At the DFT (PBEsol) level, RbSe2 (I4/mmm) shows a volume of 32.6 Å^3/atom. According to DFT (PBE), silver has a volume of 17.8 Å^3/atom. As measured, it has a volume of 17.05 Å³/atom (293 K, diffraction). At the DFT (PBEsol) level, GaIn2Sb3 (#119) shows a volume of 32.6 Å^3/atom. According to r2SCAN meta-GGA, Mo3Nb (#123) has a volume of 16.1 Å^3/atom. According to DFT (PBE), cubic magnesium silicide (uniaxial strain ε = +0.8% along [111]) has a volume of 21.9 Å^3/atom. In experiments on unstrained Mg2Si (Fm-3m), the volume is 21.34 Å³/atom (diffraction). According to PBE+D3(BJ), cadmium chloride (#166) (uniaxial strain ε = +2.4% along [11-20]) has a volume of 25.2 Å^3/atom. In the lab, unstrained CdCl2 (R-3m) shows a volume of 24.94 Å³/atom (diffraction). At the MACE-MPA-0 (machine-learned potential) level, YAl2 (Fd-3m) shows a volume of 20.4 Å^3/atom. According to DFT (PBEsol), Mo2TiTa (#225) has a volume of 15.8 Å^3/atom. At the DFT-LDA level, A15 Mo3Al (Pm-3n) (at 3 GPa) shows a volume of 14.4 Å^3/atom. At the DFT (PBEsol) level, Ta2HfCN2 (#156) shows a volume of 11.0 Å^3/atom. At the r2SCAN meta-GGA level, NbTa2N3 (#155) shows a volume of 10.8 Å^3/atom. At the DFT-LDA level, ZnBeSeTe (#156) ((0001) plane strained biaxially by +1.5%) shows a volume of 21.9 Å^3/atom. According to DFT (PBEsol), β-PbLi (#221) has a volume of 21.6 Å^3/atom. As measured, PbLi (Pm-3m) has a volume of 21.84 Å³/atom (diffraction). At the DFT-LDA level, cubic potassium antimonide (#225) shows a volume of 34.5 Å^3/atom. Measurements on it find a volume of 38.29 Å³/atom (diffraction). According to PBE+D3, MgHgS2 (P-4m2) (-2% biaxial strain in the (001) plane) has a volume of 24.1 Å^3/atom. At the PET-OMAD-S (machine-learned potential) level, Al4As3Sb (I-42m) shows a volume of 24.3 Å^3/atom.